Simulation summary

crystal & symmetry & system & theory & remark & volume [Å³/atom] & experimental value \\
\hline
KNaSe & P4/nmm & - & DFT-LDA & - & 29.3 & KNaSe (Pnma): volume 28.00 Å³/atom (diffraction) \\
In$_3$NO$_3$ & R-3m & - & PET-OMat-S+D3(BJ) (machine-learned potential) & - & 14.0 & - \\
NaInF4 & R-3m & - & GGA-PBE & - & 13.4 & - \\
Mn (manganese metal) & Im-3m & - & PET-OMat-S (machine-learned potential) & not the ground state & 11.3 & Mn (I-43m): volume 12.21 Å³/atom (298 K, diffraction) \\
In$_6$Se$_7$ & P2$_1$/m & at 1 GPa & GGA-PBEsol & - & 24.7 & In6Se7 (P21) at ambient pressure: volume 25.55 Å³/atom (diffraction) \\
CuNi$_3$ & I4/mmm & - & SevenNet-0 (machine-learned potential) & - & 11.0 & - \\
B2 BeNi & - & -0.8% biaxial strain in the (001) plane & GGA-PBE & - & 8.9 & - \\
F$_7$Li$_2$MnV & Imma & - & PBE+U & - & 13.1 & - \\
BP (boron phosphide) & P6$_3$/mmc & +0.5% uniaxial strain along [1-100] & GFN1-xTB (tight binding) & - & 15.8 & unstrained BP (F-43m): volume 11.77 Å³/atom (diffraction) \\
Ge$_2$HfO$_8$Zr & P2 & - & MACE-MPA-0 (machine-learned potential) & - & 12.6 & - \\
C$_4$GePb$_5$ & P3m1 & - & DFT-LDA & - & 19.2 & - \\
AlBN$_2$ & R3m & -0.5% biaxial strain in the (0001) plane & PET-MAD-S 1.6 (machine-learned potential) & - & 8.1 & - \\